Calculated properties

Ca2SnS4 in Pnma | HSE06 | ΔHf: -1.53 eV/atom
chalcopyrite MgSnAs2, temperature: 300, doping: 20 | r2SCAN | ratio of the maximum n-type power factor along the best axis to the worst-axis power factor at the same carrier concentration and 300 K: 1.0 | Fermi surface complexity factor at 300 K for a hole concentration of 10²⁰ cm⁻³: 2.1 | best-to-worst-axis S²σ ratio at 300 K, at the hole concentration that maximizes the best-axis S²σ: 1.1
Sc7Al3 in Immm, (105) surface | PBEsol | workfunction: 3.79 eV
Mg2AlCr3S8 in R-3m, transition: Néel | r2SCAN fit to orders | mean-field T_N from exchange constants fitted to magnetic orderings: 169 K | Weiss constant from a fit to ordered spin states: 132 K | magnon bandwidth from energy mapping: 48 meV | spin-wave velocity (total-energy mapping): 2.9 km/s
BiSc4Te3 in I4/mmm | r2SCAN+rVV10, for the best-conducting or the mean polarisation (remark: above a zero of ε1 at 1.41 eV that is too damped to count) | lowest plasmon energy (best-conducting or mean polarization): 16.75 eV
ullmannite-type PdSbS in P213, (100) surface | r2SCAN+rVV10 | E_surf: 0.70 J/m2
Pb2O3 in P21/c | HSE06 | V/N: 15.6 A^3/atom; vs lab value: volume = 15.28 Å³/atom (diffraction)
Ag3PSe4 in Pmn21 | r2SCAN | calculated lowest direct bandgap: 0.97 eV
Mg3HgTe4 in P-43m | r2SCAN | theoretical density: 4.77 g/cc | ΔE vs. competing phases: 9 meV/atom | cohesive energy Ec: 2.67 eV/atom
Ca4Co3C5 in P-1, (01-1) surface | r2SCAN (remark: perhaps lowered by a distortion) | E_surf: 1.08 J/m2
GdAgTe2 in P-421m, gap: HSE06, wavelength: 589, thickness: 500 | r2SCAN with independent particles and HSE06's gap, at long wavelengths | long-wavelength refractive index (IPA): 3.03 | long-wavelength birefringence in the independent-particle approximation: 0.097
ZnWO4 in P2/c | AMSET without the carriers' screening of phonons (r2SCAN's bands fitted to HSE06's, with spin-orbit coupling) | μe (AMSET, 900 K): 1 cm²/(V s) | AMSET-calculated power factor (PF) at 900 K, maximised over electron concentration: 1.8 μW/(cm K²) | Seebeck coefficient calculated with AMSET at 900 K and an electron concentration of 10¹⁹ cm⁻³: -488 uV/K | zT_max (n-type, 900 K, assumed κ_lat): 0.15 | AMSET-calculated n-type mobility at 900 K along the axis with the second-highest mobility: 1 cm²/(V s) | intrinsic electron–polar-phonon scattering rate at 900 K: 807.3 per ps
RbNa2CrO4 in P21/m | r2SCAN+U, with HSE06's ε∞ | highest phonon frequency at Γ with the non-analytical term correction: 896 cm^-1
Cu2Al2Te3Se in C2, (20-1) surface | r2SCAN | E_surf: 0.44 J/m2
CdZnPb2As4 in I-4 | HSE06+D3 | calculated energy gap: 0.00 eV
CuMg2GaSe4 in I-42m | r2SCAN | modulus of elasticity in shear: 22 GPa | Young's modulus (Y): 59 GPa